Calculated properties

Crystal; Space group; System; Theory; Remark; Result; experiment
wurtzite gallium phosphide; -; (11-20) slab, 3.8 Å thick film; SevenNet-0 (machine-learned potential); -; surface energy 0.55 J/m2; GaP (F-43m): surface energy 2.6 J/m² (single crystal, (100) face, indentation bend fracture)
indium aluminum antimonide In5AlSb6; No. 25; neutral In antisite on the Sb site (site 3 of 4), periodic cell with 24 atoms; DFT (PBEsol); -; calculated gap between filled and empty levels 0.000 eV; -
Bh CoPt; -; (11-20) slab, 5.4 Å thick film; DFT (PBE); -; "density of states within about 0.2 eV of the Fermi level 1.393 states/eV per atom; spin polarisation near the Fermi level -75.62 %; largest spin moment on one atom 2.065 μB"; -
TiPtSi; F-43m; -; r2SCAN meta-GGA; -; highest zone-centre vibration of the computed cell 373.3 cm⁻¹; -
Ba2FeNbO6 (barium iron niobate); No. 123; La-for-Ba substitution, 25% La-doped; WC; not the ground state; "density of states within about 0.4 eV of the Fermi level 0.267 states/eV per atom; spin polarisation near the Fermi level -46.15 %; net spin moment of the cell 7.589 μB; largest spin moment on one atom 3.280 μB"; -
TiHfCN; R3m; (11-20) surface, 6.3 Å film; DFT (PBEsol); doubtful; density of states within about 0.2 eV of the Fermi level 0.441 states/eV per atom; -
ordered W0.5Mo0.5Se2; No. 187; neutral Se antisite on the W site, periodic cell with 24 atoms; mBJ; -; "calculated widest gap near the Fermi level 0.355 eV; calculated gap between filled and empty levels 0.000 eV"; W0.5Mo0.5Se2 (monolayer, P63/mmc): optical gap 1.57 eV (monolayer, 300 K, photoluminescence)
PbSb2O6 (lead metaantimonate); No. 162; W-for-Sb substitution, substitution level 1/12; DFT (PBEsol); -; substitution energy -1.73 eV; -
ZnTe (zinc telluride); -; thin film exposing the (10-10) face, about 7 Å thick, with sulfur in place of the outermost tellurium; DFT (PBE); -; electron affinity 3.98 eV; -
barium titanium tin oxide Ba2TiSnO6; No. 225; -; DFT (PBE); -; highest zone-centre vibration of the computed cell 716.5 cm⁻¹; -
CsCl-type RbBr; Pm-3m; (110) surface, 8.6 Å film; DFT (PBE); doubtful: it includes the strain energy of another functional's geometry; surface energy 0.13 J/m2; -
hafnium titanium nitride HfTi2N3; No. 164; -; DFT (PBE); -; density of states within about 0.2 eV of the Fermi level 0.375 states/eV per atom; -
Fe3Ag; Pm-3m; -; DFT (PBE); -; formation energy 0.33 eV/atom; -
SrBiS2F; No. 129; nanosheet, 2 ML; rev-vdW-DF2; doubtful: the k-points may have missed a band edge, or a crossing of bands; calculated smallest direct gap 0.672 eV; SrBiS2F (P4/nmm): optical gap 1.07 eV (at an unstated temperature, by optical absorption, on a powder)
SnGeS4; I41/a; Al substituting for Ge, 1 in 10; PBE+D3(BJ); doubtful; "net spin moment of the cell 0.413 μB; largest spin moment on one atom 0.018 μB"; -
ordered Ta0.5Nb0.5C; No. 12; (010) slab, 7.9 Å thick film; r2SCAN meta-GGA; -; density of states within about 0.2 eV of the Fermi level 0.450 states/eV per atom; -
cesium silver chromium chloride Cs2AgCrCl6; No. 164; neutral native Cs interstitial, periodic cell with 30 atoms; DFT (PBE); -; "net spin moment of the cell 10 μB; largest spin moment on one atom 3.597 μB"; -
ordered TaAs0.5P0.5; No. 44; (010) slab, 5.1 Å thick film; DFT-LDA; -; work function 4.76 eV; -
gallium aluminum nitride Ga2AlN3; No. 36; neutral Al antisite on the Ga site (site 2 of 2), periodic cell with 24 atoms; DFT (PBEsol); -; "calculated widest gap near the Fermi level 2.705 eV; calculated gap between filled and empty levels 2.705 eV"; Ga2AlN3 (alloy, P63mc): band gap 4.09 eV (film, photoluminescence peak)
PbCdSeTe; No. 160; (11-20) slab, 4.3 Å thick film; HSE06 hybrid DFT; -; calculated smallest direct gap 2.829 eV; -
Mg2Zn2S3Se; No. 156; neutral Se antisite on the S site (next to 3 Mg and 1 Zn), periodic cell with 32 atoms; DFT (PBEsol); -; "mean outward shift of the defect site's first shell of neighbours 0.081 Å; largest shift of a host atom 0.090 Å"; -
ordered Ga0.5Al0.5Sb; No. 160; -; SevenNet-l3i5 (machine-learned potential); -; volume 30.0 Å³/atom; -
ordered In0.5Ga0.5N; No. 8; (010) slab, 8.4 Å thick film; PW91; doubtful: it includes the strain energy of another functional's geometry; surface energy 1.41 J/m2; -
gallium aluminum phosphide Ga2AlP3; No. 119; (100) slab, 7.7 Å thick film; RPBE; -; electron affinity 4.12 eV; -